formula; space group; case; functional; remark; result; experiment
ZnHgCd2Se4; #156; neutral V_Se center (next to 1 Cd and 3 Hg), 32-atom cell, from the pure elements; PET-MAD-S 1.6 (machine-learned potential); -; E_form 1.65 eV; -
AgAu; #166; neutral V_Ag center, 32-atom cell, Au-rich; DFT-LDA; doubtful: it includes the strain energy of another functional's geometry; E_form 1.75 eV; -
AuCu2Al; Pmmm; -; vdW-DF2; doubtful: it relaxed to a cell whose proportions differ from the given one's by over 8%; lowest optical phonon frequency at Γ (imaginary shown as negative) 106.3 cm^-1; -
CdZnBeTe3; #9; -; GGA-PBEsol; -; formation energy from the elements -0.36 eV per atom; -
NbTaNa2O6; #225; -; MACE-MPA-0+D3(BJ) (machine-learned potential); -; compression modulus 188 GPa; -
Pt6Si2Ge; P-6; -; LAK; -; density of states within about 0.4 eV of the Fermi energy 0.211 states/eV per atom; -
WMoS4; -; two-dimensional structure; GGA-PBEsol; -; VBM depth below vacuum 5.82 eV; -
scheelite-type zirconium silicate; -; neutral Zr_Si center, 24-atom cell; HSE06@PBE; -; "calculated widest DOS gap near the Fermi level EF 6.229 eV; calculated energy separation between the highest filled and lowest empty states 6.229 eV"; undoped ZrSiO4 (I41/amd): band gap 7.1 eV (estimate from synchrotron-excited luminescence spectra)